DFT (PBE) run on BCo3Sc (Pm-3m) finished: theoretical band gap = 0.00 eV
r2SCAN meta-GGA run on CPbTi2 MAX phase finished: density = 8.39 g/cm³, energy above competing phases = -44 meV/atom, cohesive energy = 5.63 eV/atom, states at Fermi level = 0.51 per eV per atom; vs observed: density 8.55 g/cm³ (theoretical density from lattice parameters)
r2SCAN linear response, Monte Carlo run on Fe7Ni (Im-3m), transition: Curie finished: Curie temperature by linear response = 1748 K
r2SCAN meta-GGA run on CaNaO9P3 (P-1) finished: density = 2.86 g/cm³, energy above competing phases = -1 meV/atom, cohesive energy = 5.39 eV/atom; vs observed: density 2.865 g/cm³ (triclinic, crystalline polyphosphate fibre)
r2SCAN+rVV10 run on BNa3P2 (C2/c) finished: magnetic moment = 0.00 μB per atom
r2SCAN meta-GGA run on Mg5Ni3Zn2 (Cmcm) finished: volume = 16.2 Å³ per atom
r2SCAN+U+rVV10 run on Ba2CoIO3 (Pmc2_1) finished: largest atomic moment = 2.74 μB, magnetisation = 0.00 T, lead of parallel spins over the best other order = -17 meV per magnetic atom
DFT (PBE) run on CClLa2 (R-3m) finished: formation energy = -1.04 eV per atom
r2SCAN meta-GGA run on MgO4TcZn (Imm2) finished: largest atomic moment = 1.32 μB, magnetisation = 0.00 T, lead of parallel spins over the best other order = -123.6 meV per magnetic atom
vdW-DF3-opt2 run on BiFPbS2 (P4/nmm) finished: magnetic moment = 0.00 μB per atom
r2SCANh run on Cs2Hf6O13 (C2/m) finished: volume = 15.9 Å³ per atom
r2SCAN+U run on MnO5Sr4 (I4/m) finished: density = 5.07 g/cm³
r2SCAN meta-GGA run on CuF6Tc (P-1) finished: formation energy = -2.22 eV per atom
r2SCAN+U run on CrO3Ti (P-1) finished: volume = 10.3 Å³ per atom
r2SCAN+rVV10 run on Sr2Zn3As2O2 (I4/mmm) finished: shear modulus = 49 GPa, Young's modulus = 122 GPa
r2SCAN meta-GGA run on BLiO4Si (I-4) finished: shear modulus = 77 GPa, Young's modulus = 184 GPa
HSE06 hybrid DFT run on Cs2AuBi (Cmcm) finished: theoretical band gap = 1.50 eV
DFT (PBE) run on tetragonal double perovskite GaO6SbSr2 finished: magnetic moment = 0.00 μB per atom
r2SCAN meta-GGA run on Cl5FV2 (Fdd2) finished: energy above competing phases = 15 meV/atom
DFT (PBE) run on CrHfTaO6 (P42nm) finished: density = 8.02 g/cm³, energy above competing phases = 28 meV/atom, cohesive energy = 6.94 eV/atom
r2SCAN meta-GGA run on CeIr4PtSi2 (Immm) finished: magnetic moment = 0.03 μB per atom
HSE06 hybrid DFT run on CaMgZnN2 (P3m1) finished: volume = 12.6 Å³ per atom
r2SCAN meta-GGA run on KAgPdF6 (P3m1) finished: volume = 13.4 Å³ per atom
r2SCAN meta-GGA run on YbScAs (I4/mmm) finished: magnetic moment = 0.23 μB per atom
r2SCAN meta-GGA run on Cl3RbSc (Pnma) finished: formation energy = -2.21 eV per atom
r2SCAN meta-GGA run on NaBeP (P4/nmm) finished: theoretical band gap = 1.94 eV
r2SCAN meta-GGA run on CuO4Y2 (Cmce) finished: density = 5.80 g/cm³, energy above competing phases = 16 meV/atom, cohesive energy = 6.32 eV/atom
HSE06 hybrid DFT run on O6Sr2TaY (R-3) finished: theoretical band gap = 5.43 eV; vs observed: O6Sr2TaY (P21/c): optical gap 4.7 eV (at room temperature, from the onset of optical absorption)
HSE06 hybrid DFT run on AsCs2NiSb (Ama2) finished: theoretical least direct gap = 1.65 eV
r2SCAN meta-GGA run on CrB-type SiYb finished: volume = 21.8 Å³ per atom
r2SCAN meta-GGA run on CdSSe (P2_13) finished: magnetic moment = 0.00 μB per atom
r2SCANh run on La5Lu3Hf8O28 (Pm) finished: formation energy = -3.84 eV per atom